Simulation summary

With r²SCAN, we obtain for LaLiCdAs$_2$ (P3m1) (+0.75% (0001) biaxial strain) a calculated E$_{gap}$ of 1.24 eV. With PBEsol+DMFT, we obtain for CuAlF6 (P-3) (-2.4% biaxial strain in the (0001) plane, other dimensions held) a calculated E$_{gap}$ of 4.41 eV. Calculations on CuFePb (P4/nmm) (at the lattice parameters of CuFeSb) with SCAN+rVV10 yield a calculated E$_{gap}$ of 0.00 eV. With BEEF-vdW, we obtain for RhCu$_7$ (P2/m) a calculated E$_{gap}$ of 0.00 eV. Calculations on BaAlAsPO$_8$ (P3m1) ([1$\bar{1}$00]–[0001] shear strain: +3.6%) with r²SCAN yield a calculated E$_{gap}$ of 0.00 eV. With rev-vdW-DF2, we obtain for vacancy-ordered double perovskite rubidium hexabromopalladate(IV) a calculated E$_{gap}$ of 0.32 eV. With HSE12, we obtain for VZnCd$_2$Al$_3$ (C2/m) a calculated E$_{gap}$ of 0.00 eV. Calculations on C8H7Cl4N2O2 (P21/m) (at 4.5 GPa) with HSE06+D3(BJ) yield a calculated E$_{gap}$ of 0.00 eV. With WC, we obtain for rocksalt aluminium nitride ([001] axis strained uniaxially by +0.75%) a calculated E$_{gap}$ of 4.56 eV. Experimentally, unstrained AlN (phase not stated) has a band gap of 6.2 eV (298 K, second group's measurement, ±0.1 eV, optical absorption). With HSE, we obtain for monoclinic CaTiP2O8 (C2/m, No. 12) ((100) biaxial strain, ε = +2.4%) a calculated E$_{gap}$ of 4.03 eV. With HSE, we obtain for delafossite copper scandium oxide (R$\bar{3}$m) a calculated E$_{gap}$ of 3.63 eV. Experiment gives it an optical gap of 3.88 eV (3-layer polytype, powder, UV-vis absorption spectra). With r²SCAN, we obtain for Sr2BiI (P4/mmm) (P2/m order with 67% unlike pairs) a calculated E$_{gap}$ of 0.00 eV. With optB88-vdW, we obtain for Ru$_4$CoAu$_4$ (I4/mmm) (biaxially strained by -3.6% in the (100) plane, cell otherwise fixed) a calculated E$_{gap}$ of 0.00 eV. Calculations on barium digermanate (C2/m) with r²SCAN yield a calculated E$_{gap}$ of 2.34 eV. With r²SCAN, we obtain for W$_2$CoIr (Pmma) a calculated E$_{gap}$ of 0.00 eV. With r2SCANh, we obtain for Pb$_2$CaB$_6$O$_{12}$ (R$\bar{3}$) a calculated E$_{gap}$ of 5.69 eV. Calculations on C$_{14}$H$_{18}$Ag$_2$Cl$_4$N$_2$ (C2/m) with rVV10 yield a calculated E$_{gap}$ of 0.35 eV. With LDA, we obtain for Cr$_3$Co (Pm$\bar{3}$n) ([001] axis strained uniaxially by -1.6%) a calculated E$_{gap}$ of 0.00 eV. Calculations on Cs3SbF6 (R3) (on the lattice of Rb3SbF6) with MS-PBEl yield a calculated E$_{gap}$ of 4.93 eV. Calculations on Nb$_2$SbO$_7$F (Cmmm) (+3% (001) biaxial strain) with GGA-PBEsol yield a calculated E$_{gap}$ of 0.92 eV. With HSE, we obtain for Pb2TiO4 (I4/mmm) (on the lattice of Ca2TiO4) a calculated E$_{gap}$ of 1.98 eV. With HSE, we obtain for Ti$_3$HfCN$_3$ (P4/mmm) (ε = +4.5% along [110], all other strain components zero) a calculated E$_{gap}$ of 0.00 eV. With GW (G0W0@PBE), we obtain for ZrMoWO8 (Cm) (at 6 GPa) a calculated E$_{gap}$ of 4.56 eV. With mBJ, we obtain for La4PtO8 (Cmmm) a calculated E$_{gap}$ of 2.65 eV. Calculations on vacancy-ordered double perovskite cesium hexaiodoplatinate (+1.5% (111) biaxial strain) with HSE06@PBE yield a calculated E$_{gap}$ of 1.32 eV. When unstrained Cs2PtI6 (Fm-3m) is measured, the optical gap is 1.3 eV (powder, UV-vis-NIR with integrating sphere). Calculations on MgTa2S4 (Imm2) (at 12 GPa) with r²SCAN yield a calculated E$_{gap}$ of 0.30 eV. With HSE, we obtain for WCr$_2$PtC (P4/mmm) a calculated E$_{gap}$ of 0.00 eV. With HSE12, we obtain for ScSF (P6$_3$/mmc) a calculated E$_{gap}$ of 2.91 eV. Calculations on Fe3C2 (Cmcm) with optPBE-vdW yield a calculated E$_{gap}$ of 0.00 eV. Calculations on ScInPbCl$_6$ (P312) with DSH yield a calculated E$_{gap}$ of 5.08 eV. With vdW-DF-C09, we obtain for HfMoVS6 (P312) a calculated E$_{gap}$ of 0.00 eV. With HSE, we obtain for Rh5Co (P-3m1) (+1% biaxial strain in the (0001) plane, other dimensions held) a calculated E$_{gap}$ of 0.00 eV.